DFT results

CsTiCl3 (space group P63/mmc, hexagonal), biaxial ε∥ = -1.5%, (0001) plane / r2SCAN (remark: doubtful) / largest on-site spin moment 1.490 Bohr magnetons
CoCu (space group P63/mmc, hexagonal) / SevenNet-0 (machine-learned potential) / average volume per atom 11.4 Å³ per atom
LuAlZrO5 (space group Amm2), at 6 GPa / PBEsol / orientationally averaged effective hole mass (harmonic average) 1.747 m_e
PtCo2Si6 (space group Immm, orthorhombic) / PBE (remark: doubtful: it includes the strain energy of another functional's geometry) / formation energy -0.45 eV/atom
beta-Ti3Au (space group Pm-3n, cubic), biaxial ε∥ = +1.6%, (001) plane / r2SCAN / lowest Γ-point phonon frequency excluding acoustic modes (imaginary reported as negative) 100.5 cm-1
Ga2AlSb3 (space group P3m1) / PBE / bulk modulus B0 46 GPa
Ru2FeV (space group Fm-3m, cubic) / r2SCAN / average DOS within approximately ±0.2 eV of the Fermi level 0.347 states/eV per atom / ⟨vF⟩ 4.302 10⁵ m/s / spin polarization near EF -25.76 % / largest on-site spin moment 3.371 Bohr magnetons
TaNbS2Se2, two-dimensional structure, ε = +2% along the shortest lattice translation, zero transverse strain / PET-OMat-S (machine-learned potential) / total energy per atom referenced to zero strain 3.515 meV per atom / 2D uniaxial stress σ (positive in tension) 1.589 N/m
ZnSnN2 (space group P-6m2), +1% uniaxial strain along [1-100] / PBEsol / total energy per atom referenced to zero strain 0.500 meV per atom / uniaxial tensile stress (negative in compression) 1.304 GPa
TiSe2, two-dimensional structure / PBEsol / a 3.462 angstrom / average distance from each atom to its closest neighbor 2.534 angstrom / thickness between the outermost atoms 3.117 angstrom
In4P3As (space group Amm2) / HSE06@PBE / calculated electronic band gap 0.75 eV
fluorite CdF2 (space group Fm-3m, cubic), biaxial ε∥ = +1%, (111) plane / PBE (remark: without LO-TO splitting) / highest Γ-point phonon frequency 284 cm-1; vs experiment: unstrained CdF2 (Fm-3m): highest zone-centre phonon 315 cm⁻¹ (300 K, Raman scattering)
W2MoO9 (space group Cmmm), -1.6% uniaxial strain along [001] / PET-MAD-S 1.6 (machine-learned potential) / total energy per atom referenced to zero strain 6.630 meV per atom / uniaxial tensile stress (negative in compression) -9.152 GPa
BaTiO3 (space group Amm2) / PBEsol / average volume per atom 12.8 Å³ per atom; vs experiment: volume 12.87 Å³/atom (diffraction)
EuCo2Cd3 (space group Cmcm, orthorhombic) / PBE+U / formation energy 0.08 eV/atom
AgAlMo2O8 (space group P2, monoclinic), biaxial ε∥ = -3%, (001) plane / HSE06@PBE / calculated direct band gap 2.451 eV
Sc3InN4 (space group C2/m, monoclinic), (001) in-plane biaxial strain of -3%, no out-of-plane cell relaxation / PBE / conduction-band effective mass 0.44 m_e
orthorhombic LiGaSe2 / WC / orientationally averaged effective hole mass (harmonic average) 0.526 m_e
ScSnSe2I (space group I-4m2, tetragonal) / PBEsol / conduction-band effective mass 0.21 m_e
Ba3SrTa2O9 (space group P-3m1), +2% biaxial strain in the (11-20) plane / SevenNet-l3i5 (machine-learned potential) / total energy per atom referenced to zero strain 6.171 meV per atom / mean biaxial stress (tension positive) 3.019 GPa
BaSrNb2O6 (space group P4/mmm, tetragonal) / MACE-MPA-0 (machine-learned potential) (remark: without LO-TO splitting) / highest Γ-point phonon frequency 557 cm-1
CdPbSTe (space group R3m, rhombohedral), cell parameters taken from CdSnSTe / LDA (remark: doubtful: the gap is so narrow that the bands may be crossed or inverted) / calculated direct band gap 0.891 eV
Hf2GeSiO8 (space group I-4, tetragonal), pressure: 6 GPa / PBE0@PBE / calculated direct band gap 7.609 eV
In8PAs7 (space group I-42m, tetragonal), pressure: 1 GPa / GFN1-xTB (tight binding) / average volume per atom 27.4 Å³ per atom